EAM (force field) gives Pd5Pt (P4/mmm) (remark: without LO-TO splitting) an ω_max(Γ) of 209 cm⁻¹. r²SCAN predicts that τ-AlMn (P4/mmm) has a lowest q = 0 optical phonon frequency ν_opt (minus sign if imaginary) of 279.0 cm⁻¹. HSE predicts that Mg4Se3Te (Cm) has a mass density of 3.411 g/cm^3, a mean nearest-neighbour distance of 2.604 Å, a lattice constant a of 15.80 Å, a cell parameter along the b axis of 4.317 Å, a c-axis length of 7.466 Å and a cell angle beta (conventional cell) of 118.1 deg. HSE predicts that ordered Cd₀.₅Zn₀.₅Ag (C2/m) has a N(E) within ~0.4 eV of EF of 0.223 states/eV per atom. GGA-PBEsol gives Sc₄Ba₃O₉ (R3̄) a static dielectric constant ε0 of 29.6. DFT-LDA gives ZnCaOTe (P6₃mc) (remark: doubtful: it includes the strain energy of another functional's geometry) a ΔEf of -1.72 eV per atom. v2-sregTM predicts that Heusler SnFeCo₂ has a net magnetization of 1.48 μB per atom. Experimentally, SnFeCo2 (Fm-3m) has a saturation moment per atom of 1.295 μB (film, 5 K, magnetometry). GGA-PBEsol gives MgAgSr₂ (Amm2) a N(E) within ~0.2 eV of EF of 0.728 states/eV per atom, a mean magnitude of the group velocity on the Fermi surface of 4.272 10⁵ m/s, a G_Hill of 9.81 GPa, a Hill Young's modulus EH of 25.92 GPa, a Drude plasma energy ħω_p averaged over directions of 3.721 eV and a bulk resistivity × MFP, directional mean of 19.88 10⁻¹⁶ Ω m². r2SCAN+SOC gives Nb2BAs (P63/mmc) a N(E) within ~0.2 eV of EF of 0.279 states/eV per atom. r²SCAN gives ordered Ge₀.₅Si₀.₅O₂ (Cmmm) (remark: without LO-TO splitting) an ω_max(Γ) of 906 cm⁻¹. rev-vdW-DF2 predicts that ordered Mo₃Ge₀.₅Si₀.₅ (Pm3̄) has a ΔEf of -0.23 eV per atom. DFT-LDA predicts that RbCsO (F-43m) (remark: without LO-TO splitting) has an ω_max(Γ) of 177 cm⁻¹. r²SCAN predicts that SnZnRh (F4̄3m) (on the lattice of AgZnSn) has an electron-phonon coupling constant λ of 0.647 and an electron mean free path at 300 K of 5.973 nm. r²SCAN predicts that RhSrNaF₆ (P312) has a volume of 15.1 Å^3/atom. DFT-LDA gives AlZn₃ (I4/mmm) a N(E) within ~0.2 eV of EF of 0.298 states/eV per atom and a mean magnitude of the group velocity on the Fermi surface of 14.19 10⁵ m/s. PET-OMat-S (machine-learned potential) gives CaCuRuGe2 (I-4m2) (remark: without LO-TO splitting) an ω_max(Γ) of 246 cm⁻¹.